Calculated properties

Compound & Symmetry & System & observed & Theory & Remark & Result \\
\hline
β-silicon nitride & - & - & Si3N4 (γ, spinel, Fd-3m): band gap 5.05 eV & DFT (PBEsol) & - & calculated lowest direct bandgap 4.380 eV \\
Fe2CoNi & P-6m2 & -1% biaxial strain in the (11-20) plane & - & DFT (PBEsol) & - & volume 10.4 Å³ per atom \\
Bi5SbSe9 & - & sheet & - & DFT (PBE) & - & calculated lowest direct bandgap 0.961 eV \\
rock-salt TaC & Fm-3m & - & - & WC & - & DOS near EF (about ±0.2 eV) 0.313 states/eV per atom; mean magnitude of the group velocity on the Fermi surface 9.661 10⁵ m/s \\
MnP-type platinum silicide & - & - & - & revPBE & - & DOS near EF (about ±0.2 eV) 0.252 states/eV per atom \\
cubic K₃Bi (potassium bismuthide) & Fm3̄m, No. 225 & at 2 GPa & - & DFT (LDA) & - & electron effective mass m* 0.09 m_0 \\
TaRe₂S₅Se & - & atomically thin sheet, uniaxial ΔL/L0 = +1.2% along the in-plane direction orthogonal to a shortest lattice vector & - & SevenNet-l3i5 (machine-learned potential) & - & strain energy Es 0.987 meV per atom; uniaxial stress (tension positive) 0.889 N/m \\
monoclinic Ti₃VSi₃Ge & Pm, No. 6 & - & - & DFT (PBEsol) & doubtful: it includes the strain energy of another functional's geometry & formation enthalpy -0.68 eV/atom \\
HfSi5N8 & R-3m & on the lattice of GeSi5N8 & - & DFT (r2SCAN) & - & hole conductivity effective mass (directional harmonic mean) 0.662 m_0 \\
trigonal NbSiC₂ & P3m1, No. 156 & ordered, space group P3m1, 38% unlike pairs & - & DFT (PBE) & doubtful: it includes the strain energy of another functional's geometry & formation enthalpy 0.07 eV/atom \\
cubic PdFe intermetallic & Pm3̄m, No. 221 & - & PdFe (CuAuI type, P4/mmm): ordered moment 2.85 μB (for Fe) & DFT (PBE) & not the ground state & DOS near EF (about ±0.2 eV) 1.428 states/eV per atom; mean magnitude of the group velocity on the Fermi surface 2.839 10⁵ m/s; spin polarization near the Fermi level -83.38 %; largest local spin magnetic moment μ_spin 3.100 μ_B \\
VNb2TaSi4 & Pmm2 & - & - & DFT (PBE) & - & volume 15.4 Å³ per atom \\
VN & F-43m & - & VN (Fm-3m): volume 8.77 Å³/atom (diffraction) & DFT (PBE) & - & volume 11.0 Å³ per atom \\
Al2PAs & Cm & - & - & rSCAN & - & volume 21.6 Å³ per atom \\
tetragonal Ni₃Fe intermetallic & I4/mmm, No. 139 & - & Ni3Fe (Cu3Au type, Pm-3m): saturation moment per atom 1.2 μB (0 K, ordered state) & DFT (PBEsol) & - & net spin moment 1.12 Bohr magnetons per atom \\
orthorhombic Na₂GeO₃ (sodium germanate) & Cmc2₁, No. 36 & biaxially strained by +1.5% in the (001) plane & - & DFT (PBEsol) & - & electron effective mass m* 0.42 m_0 \\